First-principles data

In experiments on Ga2O3 (C2/m), the volume is 10.44 Å³/atom (273 K, diffraction). Ga2O3 in Pbcn was studied in PBEsol, where its volume equals 9.4 Å³ per atom.

MnIn2O4 in Fd-3m was studied in PET-OMat-S (machine-learned potential), where its volume equals 13.8 Å³ per atom.

WCrCuS4 in #10 was studied in r2SCAN (remark: doubtful: it includes the strain energy of another functional's geometry), where its E_f equals -0.56 eV atom⁻¹.

Within r2SCAN, NiAg2GeO4 in #7 is found to have a largest on-site spin moment of 1.670 Bohr magnetons.

Within GW (G₀W₀@PBE), CuAgO in #63 ((100) biaxial strain, ε = +3%) is found to have a calculated min. direct gap of 1.775 eV.

Within PBE+D3(BJ), ReMoS4 in #8 is found to have a d_min(S–first shell) of 2.369 Å and a longest center-to-vertex distance in the S coordination polyhedron of 2.444 Å.

AlTi3N in #221 was studied in MACE-MPA-0+D3(BJ) (machine-learned potential), where its volume equals 13.6 Å³ per atom.

TiHfSr2O6 in #25 ((100) biaxial strain, ε = +1.5%) was studied in PET-OMat-S (machine-learned potential), where its strain energy equals 4.605 meV atom⁻¹ and its mean biaxial stress (tension positive) equals 3.477 GPa.

In experiments on unstrained KF (Fm-3m), the highest zone-centre phonon is 185.8 cm⁻¹. Within r2SCAN+D3(BJ)-ATM, B1 potassium fluoride (+2% uniaxial deformation along [001], cell otherwise fixed) (remark: without LO-TO splitting) is found to have an ω_max(Γ) of 202 cm⁻¹.

NaVO2 in C2/m was studied in r2SCAN+rVV10, where its volume equals 10.1 Å³ per atom.

Within r2SCAN, GeSnO4 in #149 is found to have an effective mass of electrons of 0.46 mₑ.

Measurements on unstrained Si (Fd-3m) find a highest zone-centre phonon of 520 cm⁻¹ (Raman scattering). Within PET-OMAD-S (machine-learned potential), silicon-III (ε_biax = +2% in the (001) plane, all other strains zero) (remark: without LO-TO splitting) is found to have an ω_max(Γ) of 439 cm⁻¹.

MoWO6 in #74 (ε_biax = +1% in the (100) plane, all other strains zero) was studied in PBEsol, where its strain energy equals 2.829 meV atom⁻¹ and its mean biaxial stress (tension positive) equals 3.876 GPa.

SnHfO4 in #65 was studied in PBEsol, where its longest center-to-vertex distance in the O coordination polyhedron equals 2.080 Å.

Within PBE+D3, α-sodium aluminate ((0001) biaxial strain, ε = -2.4%) is found to have an effective mass of electrons of 0.40 mₑ.

NiMnCoFe3 in #99 was studied in MEAM (force field), where its volume equals 11.7 Å³ per atom.

Within PBE, PbGeZrTiO6 in #25 is found to have a direction-averaged hole mass m_h (harmonic mean) of 0.696 mₑ.

Experiment gives HfO2 (monoclinic, P21/c) a band gap of 5.7 eV. Within SCAN, HfO2 in Pa-3 is found to have a calculated energy band gap of 4.31 eV.

Experiment gives unstrained MnPd (CuAuI type, P4/mmm) an ordered moment of 4.4 μB (for Mn, 298 K, neutron diffraction). B2 MnPd in Pm-3m (+2% uniaxial strain along [001]) was studied in LDA (VWN), where its mean density of states in a window of roughly ±0.4 eV centred on E_F equals 0.611 states/eV per atom and its largest on-site spin moment equals 3.666 Bohr magnetons.

Within r2SCAN, an atomically thin sheet of PdTe2 (palladium ditelluride) (-1% in-plane biaxial strain) is found to have an avg. NN distance r_NN of 2.599 Å, a height difference Δz between the highest and lowest atoms of 1.764 Å, a d_min(Te–first shell) of 2.599 Å and a longest center-to-vertex distance in the Te coordination polyhedron of 2.774 Å.

A15 AuNb3 was studied in optB88-vdW, where its mean density of states in a window of roughly ±0.2 eV centred on E_F equals 1.404 states/eV per atom.

Within PBE, InN (indium nitride) (-1.5% uniaxial deformation along [0001]) is found to have a mean transverse strain ε_trans of 0.403 %.

BaTi2SnO6 in Fm-3m was studied in PBEsol (remark: doubtful), where its direction-averaged hole mass m_h (harmonic mean) equals 0.817 mₑ.

Al6Se7 in #11 was studied in PET-MAD-S 1.6 (machine-learned potential) (remark: without LO-TO splitting), where its ω_max(Γ) equals 415 cm⁻¹.

As measured, ScAlO3 (perovskite, Pnma) has a shear modulus of 140 GPa (isotropic aggregate), a longitudinal speed of sound of 10.08 km/s (isotropic aggregate value) and a transverse speed of sound of 5.72 km/s (isotropic aggregate value). ScAlO3 (scandium aluminate) in #8 was studied in SevenNet-l3i5 (machine-learned potential), where its modulus of rigidity (Hill average) equals 65.68 GPa, its Young's modulus (Voigt–Reuss–Hill average) equals 173.1 GPa, its Poisson's ratio ν_H in the Hill approximation equals 0.318, its polycrystalline longitudinal sound velocity equals 8.258 km s⁻¹, its polycrystalline shear wave velocity equals 4.268 km s⁻¹ and its Θ_D (elastic) equals 638.7 K.

Within r2SCAN+rVV10, Pb4Al2TaNbO12 in I4/mmm (remark: without LO-TO splitting) is found to have an ω_max(Γ) of 939 cm⁻¹.

Within HSEsol, TaVO4 in Pmn21 (on the lattice of TaNbO4) is found to have a largest on-site spin moment of 1.502 Bohr magnetons.

Within PBEsol, AgRu2Ta in #225 is found to have a wavenumber of the lowest-lying optical phonon at the Brillouin zone centre (negative if imaginary) of 131.5 cm⁻¹.

An atomically thin sheet of MoWSe4 was studied in PBE+SOC, where its electron affinity equals 3.66 eV.

Within LDA, Hf3ZrO8 in Pmm2 is found to have a ρ of 9.855 g/cm³, an avg. NN distance r_NN of 2.055 Å, a length of lattice vector a of 3.536 Å, a b of 7.071 Å, a c lattice constant of 5.085 Å and an average Zr-site bond length (4 nearest neighbors) of 2.068 Å.

Ni3Co3Fe2 in #69 (-3% uniaxial deformation along [010]) was studied in PBEsol, where its longest center-to-vertex distance in the Fe coordination polyhedron equals 2.494 Å and its mean transverse strain ε_trans equals 1.241 %.

Within r2SCAN, Zr2CN in #166 is found to have a mean density of states in a window of roughly ±0.2 eV centred on E_F of 0.241 states/eV per atom and an average v_F of 8.503 10⁵ m/s.